At the PBEsol level, CoFeLa6Sn2 (I4mm) (uniaxial strain ∥ [100]: -2%) shows a volume of 28 Å^3/atom. According to r2SCAN, BaAl2Ga2O7 (P63/m) has a volume of 12 Å^3/atom. According to SevenNet-0 (machine-learned potential), BiHf2SbTi2 (I4mm) has a volume of 21 Å^3/atom. At the MS0 level, ordered SnS0.25Se0.75 (C2/m) shows a volume of 26 Å^3/atom. At the B1WC level, F2LiO4Sb3 (Amm2) shows a volume of 15 Å^3/atom. According to PBEsol, FeMn3Ni3Pd (P4mm) has a volume of 12 Å^3/atom. According to PET-OMAD-S (machine-learned potential), YAu2Zn5 (Immm) (-1.5% biaxial strain in the (001) plane) has a volume of 17 Å^3/atom. According to r2SCAN+rVV10, C6H4BCl3N2Se (C2/m) (under 1.5 GPa) has a volume of 13 Å^3/atom. Measurements on C6H4BCl3N2Se (C2/m) at ambient pressure find a volume of 14.43 Å³/atom (296 K, diffraction). According to PBEsol, BaSrScFeO6 (F-43m) (remark: not the ground state) has a volume of 12 Å^3/atom. According to SCAN, HgPb3Te4 (P4/mmm) has a volume of 33 Å^3/atom. At the HSE06 level, O6Rh2Sr (P-31m) (remark: doubtful) shows a volume of 14 Å^3/atom. At the PBEsol level, NaO6PbTi2 (C2/c) shows a volume of 15 Å^3/atom.